First-principles data

marcasite-type RuAs2 by PET-MAD-S 1.6+D3(BJ) (machine-learned potential) -> bulk modulus 147 GPa
Ba2FeTaO6 (P4/mmm, #123) by MACE-MPA-0 (machine-learned potential) (remark: not the ground state) -> bulk modulus 141 GPa
Pd3Ru (Pm-3m, #221) by GGA-PBE -> bulk modulus 201 GPa
VTaO4 (Pnc2, #30) by PET-OMat-S (machine-learned potential) -> bulk modulus 192 GPa
PtAu (R-3m) by SevenNet-l3i5 (machine-learned potential) -> bulk modulus 191 GPa
ZrNiGe (F-43m, #216), on the lattice of TiNiGe by GGA-PBEsol -> bulk modulus 250 GPa
ZnTe by LDA -> bulk modulus 55 GPa; vs measured: bulk modulus 51 GPa (zincblende)
ScN (Fm-3m, #225) by LDA -> bulk modulus 230 GPa; vs measured: bulk modulus 221 GPa (powder, synchrotron XRD in a diamond anvil cell to 53.9 GPa)
Sc3GaN4 (Pmmm, #47), on the lattice of Sc3InN4 by GGA-PBEsol -> bulk modulus 158 GPa
cubic perovskite SrZrO3 by RPBE -> bulk modulus 140 GPa; vs measured: SrZrO3 (Pnma): bulk modulus 157 GPa (powder, quoted from McKnight et al. and Knight and Bull)
ZrGe3O8 (Cmmm, #65) by rigid-ion Morse (force field) -> bulk modulus 276 GPa
AgMgBO3 (P63/mmc) by GGA-PBEsol -> bulk modulus 127 GPa
2H-ZnS by GGA-PBEsol -> bulk modulus 78 GPa; vs measured: bulk modulus 80 GPa (energy-dispersive x-ray diffraction in a diamond anvil cell)
Ag2Cu2In3Sn (Pmm2, #25) by PET-OMat-S (machine-learned potential) -> bulk modulus 56 GPa
TiTaNb5N7 (I4mm, #107) by PET-OMat-S (machine-learned potential) -> bulk modulus 293 GPa
Sc2GaAl2N5 (R3m, #160) by PET-OMAD-S (machine-learned potential) -> bulk modulus 166 GPa